1. triclinic NbSc3Zn4Ag8F28 in P1: hybrid DFT (HSE06) calculated minimum direct band gap 2.04 eV
2. 2H delafossite AlAgO2: hybrid DFT (HSE06) calculated minimum direct band gap 4.09 eV, calculated band gap including spin-orbit coupling 2.87 eV, mass density 6.28 g/cc, ΔE vs. competing phases -32 meV atom⁻¹; vs lab value: AlAgO2 (orthorhombic β, Pna21): band gap = 2.95 eV
3. monoclinic Be2ZnTe3 in Cc: hybrid DFT (HSE06) calculated minimum direct band gap 3.14 eV, calculated band gap including spin-orbit coupling 2.46 eV
4. chalcopyrite CdGeP2 in I-42d: hybrid DFT (HSE06) calculated minimum direct band gap 1.68 eV, calculated band gap including spin-orbit coupling 1.67 eV, mass density 4.56 g/cc, ΔE vs. competing phases -13 meV atom⁻¹; vs lab value: band gap = 1.8 eV, band gap = 1.8 eV, density = 4.48 g/cm³ (chalcopyrite)